Simulation summary

[vdW-DF2] SrAu2Ga (space group R-3m) (remark: doubtful: it relaxed to a cell whose proportions differ from the given one's by over 8%): S-wave velocity of the polycrystalline material = 1.294 km s⁻¹, Θ_D (elastic) = 143.7 K
[PET-MAD-S 1.6 (machine-learned potential)] La2SbTe (space group R3m) (remark: without LO-TO splitting): highest optical phonon frequency at Γ = 138 cm-1
[GGA-PBEsol] pyrite-type GeN2 (space group Pa-3): Voigt–Reuss–Hill shear modulus = 230.9 GPa, VRH Young's modulus = 533.6 GPa, C11 = 521.7 GPa, C12 = 126.2 GPa, C44 = 256.1 GPa
[rev-vdW-DF2] Te2As2S (space group R-3m), external pressure of 1 GPa: lattice constant a = 3.907 Å, unit cell dimension c = 28.26 Å, mass per unit volume = 5.827 g/cm³, nearest-neighbor distance averaged over all atoms = 2.761 Å, distance from arsenic to the closest atom in its first coordination shell = 2.736 Å, d_max from As to its first coordination shell = 2.798 Å
[r2SCAN+D3(BJ)-ATM] K2Li2SnTe4 (space group Fmm2) (remark: doubtful: it includes the strain energy of another functional's geometry): formation energy = -0.96 eV per atom
[GGA-PBEsol] ZnCd2Mg3Te6 (space group P3m1): effective mass of electrons = 0.12 m_0
[r²SCAN] VMn3 (space group Pm-3m): average DOS within approximately ±0.2 eV of the Fermi level = 1.383 states/eV per atom, mean Fermi speed = 3.646 10⁵ m/s
[r2SCAN+D3(BJ)] Ga2S5 (space group C2/m): mass per unit volume = 3.340 g/cm³, nearest-neighbor distance averaged over all atoms = 2.269 Å, lattice constant a = 11.96 Å, b = 3.549 Å, unit cell dimension c = 8.646 Å, cell angle beta (conventional cell) = 125.7 °
[GGA-PBEsol] BaIr2Cu (space group R3m), -2.4% biaxial strain in the (0001) plane: cell volume per atom = 21.3 Å³/atom
[GGA-PBEsol] Nb4Co (space group I4/m): wavenumber of the lowest-lying optical phonon at the Brillouin zone centre (negative if imaginary) = 133.6 cm-1
[r²SCAN] CdZnTe2 (space group Pmm2): formation energy = -0.55 eV per atom
[GGA-PBEsol] aluminum antimonide, external pressure of 3 GPa (remark: without LO-TO splitting): highest optical phonon frequency at Γ = 330 cm-1 [experiment: AlSb (F-43m) at ambient pressure: highest zone-centre phonon 319 cm⁻¹ (infrared reststrahlen reflectivity)]
[r²SCAN] ZnCd2MgS4 (space group P-42m): mass per unit volume = 3.972 g/cm³, nearest-neighbor distance averaged over all atoms = 2.414 Å, lattice constant a = 5.694 Å, unit cell dimension c = 5.710 Å, mean Mg–neighbor distance (4 nearest neighbors) = 2.451 Å, mean Cd–neighbor distance (4 nearest neighbors) = 2.536 Å
[rVV10] AuS2I (space group C222_1): wavenumber of the lowest-lying optical phonon at the Brillouin zone centre (negative if imaginary) = 26.58 cm-1
[AM05] Au2Ti (space group I4/mmm), (100) biaxial strain, ε_∥ = +2.4%, ε_⊥ = 0: net spin moment = 0.12 μB/atom
[HSE] WV2 (space group I4/mmm), keeping the Nb2W lattice: average DOS within approximately ±0.2 eV of the Fermi level = 1.167 states/eV per atom, mean Fermi speed = 3.804 10⁵ m/s
[r2SCAN+SOC] GaCu4La (space group Cmmm): average DOS within approximately ±0.2 eV of the Fermi level = 0.461 states/eV per atom
[PET-OMAD-S (machine-learned potential)] Cd4Zn4S7Se (space group P3m1): cell volume per atom = 22.3 Å³/atom
[GGA-PBEsol] BaSrCu2Si2 (space group P-3m1): average DOS within approximately ±0.2 eV of the Fermi level = 0.674 states/eV per atom, Drude plasma energy ħω_p averaged over directions = 4.758 eV, basal-plane Drude plasma energy ħω_p = 5.704 eV, bare c-axis plasma frequency ω_p,c = 1.693 eV, directionally averaged resistivity–mean free path product = 12.25 10⁻¹⁶ Ω m², ab-plane ρ × λ = 8.833 10⁻¹⁶ Ω m²
[EAM (force field)] PdCu5 (space group Cmmm): cell volume per atom = 12.4 Å³/atom
[r²SCAN] PdFeMn2 (space group Pmm2), external pressure of 4 GPa: spin polarization near the Fermi level = -49.79 %, maximum local spin moment = 3.926 Bohr magnetons
[HSE] ZnBeSe2 (space group R-3m): cell volume per atom = 16.7 Å³/atom
[r²SCAN] In3IrAu2 (space group P4/mmm), on the lattice of Mg3IrAu2: calculated electronic band gap = 0.00 eV
[PET-OMAD-S (machine-learned potential)] PdNaRbC2 (space group P3m1): wavenumber of the lowest-lying optical phonon at the Brillouin zone centre (negative if imaginary) = 35.65 cm-1
[r²SCAN] Ag2CaBaTe2F2 (space group P4mm), external pressure of 2 GPa: calculated smallest direct gap = 1.944 eV
[TM] BeLi2SiSe4 (space group I-4): cell volume per atom = 20.5 Å³/atom
[GGA-PBEsol] Zn6CuHf (space group P4/mmm): C33 = 150.3 GPa, C44 = 64.83 GPa, ν_H = 0.315, polycrystalline longitudinal sound velocity = 4.413 km s⁻¹, S-wave velocity of the polycrystalline material = 2.293 km s⁻¹, Θ_D (elastic) = 314.6 K
[rVV10] TiHfSe2Te2 (space group P2/m): formation energy = -0.93 eV per atom
[r²SCAN] AlPdBaSi2 (space group I4mm): wavenumber of the lowest-lying optical phonon at the Brillouin zone centre (negative if imaginary) = 85.32 cm-1
[GGA-PBEsol] cubic perovskite CaSnO3 (space group Pm-3m): K_0 = 162 GPa [experiment: CaSnO3 (Pnma): bulk modulus 162.6 GPa (single crystal, single-crystal X-ray diffraction under pressure)]
[GGA-PBEsol] InZn2Lu (space group Fm-3m) (remark: without LO-TO splitting): highest optical phonon frequency at Γ = 153 cm-1
[mBEEF] SrTiF6 (space group R-3) (remark: doubtful): effective mass of electrons = 5.85 m_0